First-principles data

- Ga$_2$AlNSb$_2$ [I-4m2]: PET-OMat-S (machine-learned potential) lowest Γ-point phonon frequency excluding acoustic modes (imaginary reported as negative) -226.1 cm⁻¹
- CaAg2AlS4 [I-42m]: HSEsol+SOC (remark: doubtful: the average over energy may be far from the value at the Fermi level itself, and can even change the other way) electronic density of states near the Fermi level (within about 0.2 eV) 0.286 states/eV per atom
- Ca$_3$NbO$_4$ [P2/c]: r²SCAN calculated density 4.548 g/cm3, avg. NN distance r$_{NN}$ 2.292 Å, unit-cell parameter a 5.836 Å, b 6.666 Å, lattice constant c 5.499 Å, conventional unit-cell parameter β 108.9 °
- K$_2$BaMnBr$_6$ [P-3m1]: MACE-MPA-0 (machine-learned potential) highest Γ-point phonon frequency of the simulation cell 172.0 cm⁻¹
- YPdZnSi$_2$ [I-4m2]: MACE-MPA-0 (machine-learned potential) lowest Γ-point phonon frequency excluding acoustic modes (imaginary reported as negative) 85.74 cm⁻¹
- ordered Mg$_{0.5}$Zn$_{0.5}$Se$_{0.5}$S$_{0.5}$ [P1]: LDA mean atomic volume 21.3 Å³ per atom
- LiInO$_2$ [I-42d]: MACE-MPA-0 (machine-learned potential) lowest Γ-point phonon frequency excluding acoustic modes (imaginary reported as negative) 120.8 cm⁻¹
- Cr3Si-type Nb$_3$Rh, uniaxial strain ∥ [110]: -0.5%: r2SCAN+SOC mean atomic volume 17.0 Å³ per atom [lab value: unstrained Nb3Rh (Pm-3n): volume = 16.73 Å³/atom (diffraction)]
- HgMgC4N4S4 [I-4]: r²SCAN hole conductivity effective mass (directional harmonic mean) 3.060 m_e
- Ru$_3$Sb$_2$ [P-3m1]: MS0 E$_f$ 0.10 eV atom⁻¹
- Ag$_2$HgSnS$_4$ [I-42m]: PET-MAD-S 1.6 (machine-learned potential) (remark: without LO-TO splitting) highest phonon wavenumber at q = 0 (without LO–TO splitting) 320 cm⁻¹
- ScAuIn [F-43m]: r²SCAN electronic density of states near the Fermi level (within about 0.2 eV) 1.032 states/eV per atom, Fermi-surface average of v$_F$ 2.956 10⁵ m/s, G$_{Hill}$ 24.35 GPa, polycrystalline Young's modulus (Hill) 67.13 GPa, second-order elastic constant C$_{11}$ 126.7 GPa, second-order elastic constant C$_{12}$ 74.62 GPa
- ordered In$_{0.75}$Al$_{0.25}$As [Pmm2]: HSE06 mean atomic volume 26.9 Å³ per atom
- ScCoNi$_2$B$_2$ [Cccm]: PBEsol transverse acoustic velocity v$_T$ in polycrystalline form 4.572 km/s, θ$_D$ from the mean sound velocity 699.4 K
- Pt$_5$Cd [P4/mmm]: r²SCAN unit-cell parameter a 2.816 Å, lattice constant c 11.96 Å, calculated density 19.04 g/cm3, avg. NN distance r$_{NN}$ 2.792 Å
- ordered Na$_{0.5}$Li$_{0.5}$TaS$_2$ [P-3m1]: HSE06 lowest Γ-point phonon frequency excluding acoustic modes (imaginary reported as negative) 44.67 cm⁻¹